Computed values

Q: What does MACE-MPA-0 (machine-learned potential) give for NbO₄Ti (space group R3̄m)?
A: The minimum optical phonon frequency ω_min at the Γ point (imaginary modes negative) is 44.09 cm^-1.

Q: What does DFT (PBEsol) give for BaZr2O5 (space group C2/m)?
A: The V/N is 15.1 Å³ per atom.

Task: estimate the DFT (PBEsol) result for NaInCl₄ (sodium tetrachloroindate) (space group R3̄m) (at 1.5 GPa).
Answer: unit cell dimension a 4.840 Å, unit-cell parameter c 20.12 Å, ρ_calc 3.412 g cm⁻³, mean nearest-neighbour distance 2.621 Å, minimum first-shell distance around In 2.400 Å and first-shell In bond distance (max.) 2.400 Å

Task: estimate the DFT (PBEsol) result for O₄TaV (space group I4̄m2) (no spin).
Answer: unit cell dimension a 3.910 Å, unit-cell parameter c 8.605 Å, ρ_calc 7.471 g cm⁻³ and mean nearest-neighbour distance 1.958 Å

Task: estimate the DFT (PBEsol) result for AgRu₂Ta (space group Fm3̄m) (remark: without LO-TO splitting).
Answer: highest-frequency Γ mode without LO–TO splitting 207 cm^-1

Task: estimate the DFT (PBEsol) result for a two-dimensional structure of SbI₃ (antimony triiodide) (+0.8% biaxial strain in its plane).
Answer: calculated minimum direct energy gap 2.342 eV

Task: estimate the DFT (PBE) result for NVZr₃ (space group Cmcm).
Answer: magnetic moment per atom 0.45 μB/atom

Task: estimate the MACE-MPA-0 (machine-learned potential) result for WO₃ (tungsten(VI) oxide) (space group Cmcm).
Answer: minimum optical phonon frequency ω_min at the Γ point (imaginary modes negative) -47.84 cm^-1

Q: What does rev-vdW-DF2 give for AuSbSn₂Te₅ (space group P3m1) (on the lattice of Ge2SbAuTe5)?
A: The density of electronic states g(E) within roughly 0.2 eV on either side of the Fermi level is 0.550 states/eV per atom.

Task: estimate the PBE+D3(BJ) result for AlInSe₂ (space group Cm) (+1% uniaxial strain along [100]) (remark: doubtful).
Answer: effective mass of electrons 0.29 m_0

Task: estimate the GLLB-SC result for CSi₉ (space group I4̄) (remark: doubtful).
Answer: effective mass of electrons 0.28 m_0

Q: What does PBE+D3(BJ) give for AsCd₂PTe₆ (space group P31m)?
A: The ρ_calc is 6.124 g cm⁻³, the mean nearest-neighbour distance is 2.603 Å, the unit cell dimension a is 7.025 Å, the unit-cell parameter c is 6.955 Å and the average of the 5 shortest interatomic distances from the As site is 2.828 Å.

Task: estimate the DFT (PBE) result for wurtzite copper(I) chloride (-1.5% biaxial strain in the (0001) plane).
Answer: energy relative to the unstrained structure 2.311 meV per atom and average of the two in-plane principal stresses (tension taken as positive) -0.868 GPa

Q: What does DFT (PBE) give for AlN₅Sc₄ (space group C2/m) (+2% biaxial strain in the (010) plane)?
A: The first-shell Sc bond distance (max.) is 2.345 Å and the strain perpendicular to the (010) plane is -0.839 %.

Q: What does DFT (PBE) give for L10 FeNi (+3% biaxial strain in the (110) plane)?
A: The density of electronic states g(E) within roughly 0.2 eV on either side of the Fermi level is 0.641 states/eV per atom, the mean Fermi velocity ⟨vF⟩ is 4.521 10⁵ m/s, the degree of spin polarisation around EF is -30.73 % and the max. atomic spin moment ms is 2.583 μB.
Experimentally, unstrained Fe0.5Ni0.5 (alloy, Fm-3m) has an ordered moment of 2.54 μB (single crystal, for Fe, 300 K, disordered, neutron scattering).

Q: What does DFT (r2SCAN) give for Ca2Ir2O5 (space group Pbam)?
A: The V/N is 11.6 Å³ per atom.

Q: What does DFT (PBEsol) give for Ag₂Cd₃ (space group P4/mmm)?
A: The V/N is 18.6 Å³ per atom.

Task: estimate the PBE+D3(BJ) result for InGaS2 (space group P-6m2).
Answer: minimum optical phonon frequency ω_min at the Γ point (imaginary modes negative) 21.24 cm^-1

Task: estimate the DFT (PBEsol) result for Hf₂InLiO₆ (space group R3) (-1% uniaxial strain along [0001]).
Answer: V/N 12.0 Å³ per atom

Task: estimate the DFT (PBEsol) result for Ni₆SbTe₂ (space group I4mm).
Answer: V/N 14.8 Å³ per atom

Q: What does DFT (r2SCAN) give for GeSnTe₄ (space group Cmc2₁)?
A: The density of electronic states g(E) within roughly 0.4 eV on either side of the Fermi level is 0.378 states/eV per atom.

Q: What does PW91 give for ZnCdAsCl (space group P-6m2) (remark: without LO-TO splitting)?
A: The highest-frequency Γ mode without LO–TO splitting is 226 cm^-1.

Task: estimate the DFT (LDA) result for Pd (palladium).
Answer: DOS at the Fermi level 2.303 states/eV per atom and mean Fermi velocity ⟨vF⟩ 2.843 10⁵ m/s

Task: estimate the DFT (PBEsol) result for orthorhombic BTO (remark: without LO-TO splitting).
Answer: highest-frequency Γ mode without LO–TO splitting 513 cm^-1
Experimentally, it has a highest zone-centre phonon of 532 cm⁻¹ (Raman scattering).

Q: What does optB88-vdW give for Mo₂NbTi (space group Fm3̄m)?
A: The V/N is 16.3 Å³ per atom.

Q: What does DFT (PBEsol) give for Al₂CoMn (space group P4/mmm) (+2.4% biaxial strain in the (110) plane, other dimensions held)?
A: The mean nearest-neighbour distance is 2.522 Å, the minimum first-shell distance around Al is 2.522 Å and the first-shell Al bond distance (max.) is 2.522 Å.

Task: estimate the MACE-MPA-0 (machine-learned potential) result for AlF₆Ga (space group R3̄) (+2.25% biaxial strain in the (0001) plane, other dimensions held).
Answer: energy relative to the unstrained structure 1.840 meV per atom and average of the two in-plane principal stresses (tension taken as positive) 1.053 GPa

Task: estimate the PET-OMat-S+D3(BJ) (machine-learned potential) result for Ga₄SSe₂Te (space group P3m1).
Answer: compression modulus 30 GPa

Task: estimate the PET-OMAD-S (machine-learned potential) result for C₂GeSi₃ (space group I4̄m2).
Answer: minimum optical phonon frequency ω_min at the Γ point (imaginary modes negative) 144.6 cm^-1

Q: What does DFT (PBE) give for Ti2CuAl (space group P3m1)?
A: The in-plane ρλ product is 14.57 10⁻¹⁶ Ω m² and the ρ × λ parallel to the c axis is 51.91 10⁻¹⁶ Ω m².

Q: What does PET-OMat-S (machine-learned potential) give for Nb₂O₉Pb₃Zr (space group P4/mmm) (-1% biaxial strain in the (001) plane)?
A: The energy relative to the unstrained structure is 3.036 meV per atom and the average of the two in-plane principal stresses (tension taken as positive) is -3.482 GPa.

Task: estimate the DFT (PBE) result for a sheet of NbWTe4.
Answer: WF 4.89 eV